trigonal MgZn$_5$O$_6$ (#156), Ga dopant on a Zn site (site 2 of 5), 1 in 15 | WC | calculated widest band gap in the vicinity of the Fermi level: 0.649 eV | calculated HOMO-LUMO gap: 0.000 eV
trigonal ordered AlP$_{0.5}$As$_{0.5}$ (#156), (11$\bar{2}$0) facet, 5.9 Å film | HSE06@PBE | EA: 4.20 eV
GeSb2Te4, sheet | HSE03 (remark: doubtful) | IP: 5.17 eV
alpha-quartz SiO2 (P3121) | HSEsol | calculated min. direct gap: 7.779 eV [experiment: SiO2 (P42/mnm): optical gap = 8.75 eV (single crystal, 290 K, optical absorption threshold)]
orthorhombic W$_2$MoSi$_6$ (#21), neutral missing W atom, 36-atom cell | DFT-PBEsol | calculated HOMO-LUMO gap: 0.000 eV
trigonal TaNbWP$_3$ (#156) | DFT-PBE | DOS near E$_F$ (about ±0.4 eV): 0.344 states/eV per atom
trigonal VSeTe (#164), two-dimensional (2D) nanosheet, 3 layers | PBE+D2 (remark: doubtful: it includes the strain energy of another functional's geometry) | cleavage energy E$_{cl}$: 0.43 J/m2
monoclinic ordered Zr$_{0.5}$Ti$_{0.5}$Te$_2$ (#10), two-dimensional (2D) nanosheet, 1 layer | rev-vdW-DF2 (remark: doubtful: the k-mesh, or the interpolation on it, may be too coarse) | DOS near E$_F$ (about ±0.2 eV): 0.347 states/eV per atom
tetragonal Cs$_2$FI (#127) | PET-MAD-S 1.6 (machine-learned potential) | modulus of rigidity (Hill average): 6.35 GPa | isotropic Young's modulus in the Voigt–Reuss–Hill (VRH) scheme: 16.23 GPa | elastic stiffness coefficient c$_{11}$: 19.51 GPa | elastic stiffness coefficient c$_{12}$: 7.71 GPa | elastic stiffness coefficient c$_{13}$: 5.76 GPa | elastic stiffness coefficient c$_{33}$: 34.69 GPa
monoclinic Fe$_5$Ni$_2$ (#12), (100) facet, 8.2 Å film | DFT-PBEsol | workfunction: 4.76 eV
CuNi$_3$, (111) surface slab, about 8 Å thick | DFT-PBEsol | workfunction: 5.22 eV
rhombohedral ordered Ga$_{1.5}$Al$_{0.5}$O$_3$ (#146), N dopant on an O site (site 1 of 2), 16.7% N | HSE06@PBE | calculated HOMO-LUMO gap: 2.042 eV | net μ$_{spin}$ per cell: 1 μ_B | maximum local spin moment: 0.278 μ_B
trigonal PtSeTe (#156) | DFT-PBEsol | E$_f$: -0.41 eV per atom
β-Ga$_2$O$_3$ (#12) | DFT-PBE | lattice constant a: 12.46 Å | lattice constant b: 3.083 Å | c lattice constant: 5.878 Å | D$_{calc}$: 5.677 g cm⁻³ | mean distance to the closest neighbouring atom: 1.888 Å | β angle of the conventional unit cell: 103.7 ° [experiment: a = 12.226, b = 3.039, c = 5.808 Å (295 K, powder X-ray diffraction, on the paper's own axes), density = 5.9 g/cm³ (β)]
cubic PdAs$_2$ (#205) | WC | DOS near E$_F$ (about ±0.4 eV): 0.252 states/eV per atom
tetragonal LiAgCl$_2$ (#141), Ni dopant on an Ag site, 1 in 8 | HSEsol | calculated HOMO-LUMO gap: 1.903 eV | net μ$_{spin}$ per cell: 1 μ_B | maximum local spin moment: 0.909 μ_B
monoclinic Ta$_6$NbRu$_5$Cu$_2$ (#6), neutral Ru-on-Cu antisite defect (13-fold site), 28-atom cell | DFT-PBEsol | mean radial displacement of the defect's first coordination shell (positive outward): 0.007 Å | largest host-atom relaxation distance: 0.079 Å
rhombohedral ordered Al$_{1.5}$Ga$_{0.5}$O$_3$ (#146) | DFT-PBE | atomic volume: 9.1 Å^3/atom
monoclinic CaMgO$_4$ (#14), neutral Ca-on-Mg antisite defect, 24-atom cell | DFT-PBEsol | mean radial displacement of the defect's first coordination shell (positive outward): 0.158 Å | largest host-atom relaxation distance: 0.173 Å
cubic PdCd$_3$ (#221) | DFT-PBE (remark: doubtful) | DOS near E$_F$ (about ±0.2 eV): 0.308 states/eV per atom
fluorite-type PtAl2 (Fm-3m), (110) surface, 12.6 Å film | DFT-PBE | workfunction: 4.50 eV
monoclinic ordered In$_{0.5}$Ga$_{0.5}$N (#8) | HSE06@PBE | calculated energy band gap: 1.66 eV [experiment: In0.5Ga0.5N (alloy, wurtzite, P63mc): band gap = 1.75 eV (film, 295 K, optical absorption)]
cubic double perovskite Ba$_2$YNbO$_6$, (110) facet, 6.0 Å film | DFT-PBE | E$_{surf}$: 1.12 J/m2
trigonal MoWCSi (#157) | SCAN (remark: doubtful: it includes the strain energy of another functional's geometry) | E$_f$: 0.02 eV per atom